PET-MAD-S 1.6 (machine-learned potential) gives Ti3Ta3Al2C4 (P-3m1) (+4.5% shear, axes [1-100] and [0001]) an energy relative to the unstrained cell of 12.04 meV/atom and a shear stress of 6.593 GPa. DFT (PBEsol) gives NaTlZn2F6 (Pmm2) an electron effective mass of 0.62 m_e. DFT (r2SCAN) predicts that RuO2 (P42/mnm) (-1.2% biaxial strain in the (001) plane) has a calculated band gap of 0.00 eV. When unstrained RuO2 (P42/mnm) is measured, the band gap is 0 eV (a metal, no gap). HSE03 predicts that a sheet of Sb2Te3 has an ionization potential of 5.10 eV. DFT (LDA) gives CdCl2-type nickelous chloride (-4.5% (0001) biaxial strain) a lowest optical phonon at the zone centre (negative if imaginary) of 191.4 cm⁻¹. DFT (PBEsol) gives HfSn2TiO8 (C2/m) a transverse speed of sound in a polycrystal of 3.751 km/s and an elastic Debye temperature of 547.7 K. HSE06@PBE predicts that BPS4 (I222) (+2.4% biaxial strain in the (001) plane) has a calculated smallest direct gap of 3.278 eV. Measurements on unstrained BPS4 (alloy, Ibam) find a band gap of 3.3 eV (UV-vis-NIR spectroscopy). r2SCAN+D3(BJ) gives PtSTe (R3m) (remark: doubtful) a density of states within about 0.2 eV of the Fermi level of 0.293 states/eV per atom. r2SCAN+rVV10 gives thallium(I) hexafluoroarsenate (R-3) an electron effective mass of 0.88 m_e. MACE-MPA-0 (machine-learned potential) predicts that LuInN2 (P4/mmm) has a lowest optical phonon at the zone centre (negative if imaginary) of 108.3 cm⁻¹. DFT (PBEsol) predicts that Co4HfZrSi4 (C2/m) (-1.6% (001) biaxial strain) has a lattice constant a of 10.11 Å, a lattice constant b of 3.645 Å, a lattice constant c of 7.481 Å, a density of 7.958 g/cm³, a mean distance to the nearest neighbour of 2.328 Å and a shortest distance from Hf to its first shell of neighbours of 2.836 Å. HSE06@PBE gives Sn3Si3N8 (C2) a calculated smallest direct gap of 2.763 eV. rev-vdW-DF2 predicts that CrMoO6 (P2_1/m) (-2.25% (001) biaxial strain, out-of-plane dimension fixed) has a hole mass (harmonic mean over directions) of 1.703 m_e, an energy relative to the unstrained cell of 7.835 meV/atom and a mean in-plane stress, positive in tension of -4.309 GPa. DFT (PBE) predicts that IrRh2Co9 (P-62m) (+2.25% (0001) biaxial strain) (remark: doubtful: the average over energy may be far from the value at the Fermi level itself, and can even change the other way) has a density of states within about 0.4 eV of the Fermi level of 1.172 states/eV per atom. MACE-MPA-0 (machine-learned potential) gives ZnZrF6 (Fm-3m) (on the lattice of NiZrF6) a shear modulus (Hill average) of 34.67 GPa, a Young's modulus (Hill average) of 92.85 GPa, an elastic constant C11 of 203.8 GPa, an elastic constant C12 of 42.32 GPa, an elastic constant C44 of 18.07 GPa and a Poisson's ratio (Hill average) of 0.339. hybrid DFT (HSE06) predicts that YAl2N3 (Immm) (on the lattice of YSc2N3) has a calculated smallest direct gap of 2.214 eV. DFT (r2SCAN) predicts that Pb3Si4C5Ge2 (Cm) (remark: doubtful: it includes the strain energy of another functional's geometry) has a formation energy of 0.48 eV/atom. DFT (PBEsol) predicts that NaBiZr2O6 (P4mm) has a volume of 14.2 Å³/atom. MACE-MPA-0 (machine-learned potential) gives Ba2SrZr2SnO9 (P3m1) (-1% (0001) biaxial strain) an energy relative to the unstrained cell of 2.563 meV/atom and a mean in-plane stress, positive in tension of -2.779 GPa. DFT (r2SCAN) predicts that W2Mo (Cmme) (+3.6% (001) biaxial strain) has a density of states within about 0.2 eV of the Fermi level of 0.467 states/eV per atom, an energy relative to the unstrained cell of 61.84 meV/atom and a mean in-plane stress, positive in tension of 16.26 GPa. PBEsol+D3 gives SnSiO4 (P2) (-1% strain applied along the [010] axis) a hole mass (harmonic mean over directions) of 4.667 m_e. DFT (PBEsol) predicts that Si3Ge3N8 (R3) has a volume of 10.4 Å³/atom. DFT (r2SCAN) gives an atomically thin sheet of Ga6Te3Se2S (uniaxial Δa/a_0 = +6% at fixed transverse dimensions, with a the shortest lattice vector) an energy relative to the unstrained cell of 24.04 meV/atom and a uniaxial stress, positive in tension of 3.629 N/m. hybrid DFT (HSE06) gives an atomically thin sheet of BiSbTe3 an electron affinity of 4.22 eV.